First-principles data

We ran DFT (PBE) on GeBiSbTe4 (space group C2/m) (+2% biaxial strain in the (001) plane, other dimensions held) and found that its avg. NN distance rNN is 2.989 Å, its minimum first-shell distance around Bi is 3.102 Å and its longest Bi bond length in the first coordination shell is 3.451 Å.
Experiment gives SiO2 (C2221) a = 5.034, b = 8.755, c = 8.212 Å (diffraction, on the paper's own axes). Experiment gives unstrained SiO2 (α-tridymite, C2221) a density of 2.26 g/cm³. We ran DFT (PBE) on orthorhombic tridymite (SiO2) (space group C2221) (+1% uniaxial strain along [100]) and found that its lattice parameter a is 5.084 Å, its b is 8.891 Å, its cell parameter along the c axis is 8.425 Å, its theoretical density is 2.096 g cm⁻³, its avg. NN distance rNN is 1.621 Å and its minimum first-shell distance around Si is 1.616 Å.
When VCl2 (space group C2/m) (-3% biaxial strain in the (001) plane) is calculated with DFT (LDA), the highest spin magnetic moment among all atomic sites is 2.783 μB.
In the lab, unstrained YN (Fm-3m) shows a smallest direct gap of 1.45 eV (powder, optical absorption edge). When rock-salt YN (space group Fm-3m) (+1.6% biaxial strain in the (001) plane, other dimensions held) is calculated with PBE0, the computed min. direct gap is 2.356 eV.
When trigonal Te (at 1.5 GPa) is calculated with r2SCAN+rVV10+SOC, the lowest zone-centre optic mode frequency (negative when imaginary) is 88.05 cm-1.
When unstrained SrTiO3 (perovskite, cubic, Pm-3m) is measured, the bulk modulus is 172.03 GPa (298 K, isothermal, from single-crystal elastic constants, ultrasonic pulse). When SrTiO3 (space group Pm-3m) (on the lattice of SrMnO3) is calculated with PET-OMat-S (machine-learned potential), the bulk modulus B is 209 GPa.
When Ba3HfZr2O9 (space group P4/mmm) is calculated with DFT (PBE) (remark: doubtful), the directional harmonic mean hole mass ⟨1/mh*⟩⁻¹ is 1.212 m0.
When CaPbPt3O8 (space group R3m) (+3% uniaxial strain along [11-20]) is calculated with DFT (LDA), the cell volume per atom is 13.5 Å³/atom.
When Mg14SnSb (space group Amm2) (-2.4% biaxial strain in the (001) plane) is calculated with PET-MAD-S 1.6 (machine-learned potential) (remark: doubtful: it relaxed to a cell whose proportions differ from the given one's by over 8%), the strain energy is 5.899 meV per atom and the avg. in-plane stress (+ = tension) is -1.783 GPa.
We ran DFT (PBEsol) on BaPbZr2O6 (space group I4mm) and found that its cell volume per atom is 14.6 Å³/atom.
We ran DFT (PBEsol) on KFeBr4 (space group P4/mmm) and found that its cell volume per atom is 33.7 Å³/atom.
We ran PET-OMAD-S (machine-learned potential) on IrPb (space group Pm-3m) and found that its relative total energy (P6/mmm phase taken as zero) is 238.0 meV per atom.
When KBiHf2O6 (space group I-42m) is calculated with MACE-MPA-0 (machine-learned potential) (remark: without LO-TO splitting), the highest-frequency Γ mode without LO–TO splitting is 748 cm-1.
We ran DFT (PBE) on TiAu2 (space group I4/mmm) and found that its computed band gap Eg is 0.00 eV.
Measurements on TiN (Fm-3m) find a volume of 9.49 Å³/atom (diffraction). We ran GFN1-xTB (tight binding) on rock-salt TiN (space group Fm-3m) and found that its cell volume per atom is 9.2 Å³/atom.
We ran r2SCAN+D3(BJ) on Ge2CO2 (space group I-4m2) (+1% biaxial strain in the (001) plane) and found that its computed min. direct gap is 1.915 eV.